Within r2SCAN+rVV10, rhombohedral BaMgTe2 [R-3m, #166] is found to have a density of 5.10 g/cm³, an energy above competing phases of 96 meV/atom and a cohesive energy of 3.74 eV/atom.
monoclinic MgIn4Al2SiP8 (021) [P2, #3] was studied in r2SCAN+rVV10, where its surface energy equals 0.95 J/m².
Lu2UHfO8 [I-4m2] was studied in HSE06 hybrid DFT, where its theoretical least direct gap equals 3.25 eV, its density equals 10.66 g/cm³ and its energy above competing phases equals 38 meV/atom.
Within r2SCAN meta-GGA, rhombohedral Mg3MoO6 [R3, #146] is found to have a shear modulus of 79 GPa and a Young's modulus of 202 GPa.
rhombohedral LuBi(BO3)2 [R-3, #148] was studied in r2SCAN meta-GGA, where its density equals 6.85 g/cm³, its energy above competing phases equals 8 meV/atom and its cohesive energy equals 6.21 eV/atom.
hexagonal CsScSe2 [P6_3/mmc, #194] was studied in r2SCAN+rVV10, where its volume equals 28.7 Å³ per atom.
orthorhombic Ac3Cu4Si4 [Immm, #71] was studied in r2SCAN meta-GGA, where its volume equals 20.9 Å³ per atom.
Within r2SCAN meta-GGA, orthorhombic Y3Co [Pnma, #62] is found to have a density of 5.12 g/cm³, an energy above competing phases of 28 meV/atom, a cohesive energy of 4.30 eV/atom and a states at Fermi level of 0.98 per eV per atom.
Within r2SCAN meta-GGA, monoclinic NaLiRh5CuAu4In20 (100) [Cm, #8] is found to have an adsorption energy of whole CO2 in r2SCAN of -0.16 eV.
Within r2SCAN+rVV10, KNdTe2 [R-3m] is found to have a formation energy of -1.68 eV per atom.
Measurements on NaVO3 (Pnma) find a volume of 13.85 Å³/atom (diffraction). β-sodium vanadium trioxide [Pnma, #62] was studied in r2SCAN+U, where its volume equals 14.4 Å³ per atom.
Mo2Zn3Ge [P4132] was studied in r2SCAN meta-GGA, where its bulk modulus equals 175 GPa.
tetragonal Co3Ga2 [P4/mmm, #123] was studied in r2SCAN meta-GGA, where its density equals 9.06 g/cm³, its energy above competing phases equals 18 meV/atom, its cohesive energy equals 4.08 eV/atom and its states at Fermi level equals 0.51 per eV per atom.
LaInTeO6 [P-31c] was studied in HSE06 hybrid DFT, where its theoretical least direct gap equals 4.82 eV and its theoretical band gap with spin-orbit coupling equals 4.77 eV.
Within GGA-PBEsol, orthorhombic Cs2CuBi [Cmcm, #63] is found to have a density of 5.54 g/cm³ and an energy above competing phases of 98 meV/atom.
hexagonal CsBiO3 [P6_3/mmc, #194] was studied in r2SCAN meta-GGA, where its formation energy equals -1.13 eV per atom.
monoclinic Na2CrO3 (110) [Cc, #9] was studied in r2SCAN meta-GGA (remark: may be polar), where its surface energy equals 0.55 J/m².
Within r2SCAN meta-GGA, monoclinic WOs2Ir [P2/m, #10] is found to have a volume of 14.4 Å³ per atom.
LiAlGe2P4 [I-4] was studied in r2SCAN meta-GGA, where its shear modulus equals 42 GPa and its Young's modulus equals 106 GPa.
monoclinic Tm6C3Te2 [C2/m, #12] was studied in r2SCAN+rVV10, where its density equals 8.98 g/cm³, its energy above competing phases equals 5 meV/atom and its states at Fermi level equals 0.30 per eV per atom.
Within r2SCAN meta-GGA, cubic iridium monosilicide [P2_13, #198] is found to have a net magnetic moment of 0.00 μB per atom.
Within r2SCAN+rVV10, rhombohedral GeSbTe3 [R-3, #148] is found to have a density of 5.86 g/cm³, an energy above competing phases of -15 meV/atom and a cohesive energy of 2.98 eV/atom.
monoclinic ZnScAlO4 [P2/m, #10] was studied in derived from a search for surface states (r2SCAN), where its share of the crystal's semilocal gap that the face keeps equals 99 %.
Within r2SCAN meta-GGA, Ge6Si3P4S12 [P-43m] is found to have a net magnetic moment of 0.00 μB per atom.